When tetragonal NbPO5 (space group P4/nmm, #129) (+1.6% (100) biaxial strain) is calculated with SevenNet-0+D3(BJ) (machine-learned potential), the average volume per atom is 12.7 Å³/atom. When unstrained NbPO5 (P4/n) is measured, the volume is 11.97 Å³/atom (298 K, diffraction).
When SrAuCuGe2 (space group I-4m2) (+1.5% biaxial strain in the (001) plane) is calculated with HSE12, the average volume per atom is 20.4 Å³/atom.
We ran LDA on cubic AuPdSb (space group F-43m, #216) and found that its average volume per atom is 20.6 Å³/atom.
We ran LDA on hexagonal ScInS2 (space group P63/mmc, #194) and found that its average volume per atom is 20.7 Å³/atom.
We ran r2SCAN on orthorhombic Sr2NiCu (space group Amm2, #38) and found that its average volume per atom is 27.0 Å³/atom.
When tetragonal MoPt3 (space group P4/mmm, #123) is calculated with MS-PBEl, the average volume per atom is 14.9 Å³/atom.
We ran HSE06 on rhombohedral AgSiP (space group R3m, #160) and found that its average volume per atom is 20.7 Å³/atom.
We ran PET-OMat-S (machine-learned potential) on orthorhombic HfAuZn2 (space group Immm, #71) and found that its average volume per atom is 16.7 Å³/atom.